Computed values

Within DFT-r2SCAN, TaMo₄ intermetallic in No. 87 is found to have an atomic volume of 16 Å^3/atom.

the strontium lead tin oxide Sr₂PbSnO₆ in No. 14 was studied in DFT-PBEsol, where its atomic volume equals 14 Å^3/atom.

the barium lead iodide BaPbI in No. 166 (+2% uniaxial strain along [11-20]) was studied in r²SCAN+D3(BJ), where its atomic volume equals 44 Å^3/atom.

Within SevenNet-0 (machine-learned potential), the sodium molybdenum gallium fluoride NaMoGa₂F₆ in No. 225 is found to have an atomic volume of 16 Å^3/atom.

Within DFT-PBEsol, MgPb2SSe2 in Cmc21 is found to have an atomic volume of 26 Å^3/atom.

Within DFT-r2SCAN, Be₄SeTe₃ in No. 115 (at 4 GPa) is found to have an atomic volume of 20 Å^3/atom.

Within r²SCAN+D3(BJ), WMoS4 in Cm is found to have an atomic volume of 18 Å^3/atom.

Cu₄Hg₂SiGeS₈ in No. 6 (+1% uniaxial strain along [100]) was studied in DFT-r2SCAN, where its atomic volume equals 20 Å^3/atom.

Ba2Ga in I4/mmm was studied in DFT-r2SCAN, where its atomic volume equals 44 Å^3/atom.

Hf2N2S in Immm was studied in DFT-r2SCAN, where its atomic volume equals 16 Å^3/atom.

WC-type MoN was studied in DFT-HSE06, where its atomic volume equals 10 Å^3/atom. When MoN (P63mc) is measured, the volume is 10.01 Å³/atom (diffraction).

Within rVV10, Sn₂Ge₂Se₂STe in No. 6 is found to have an atomic volume of 28 Å^3/atom.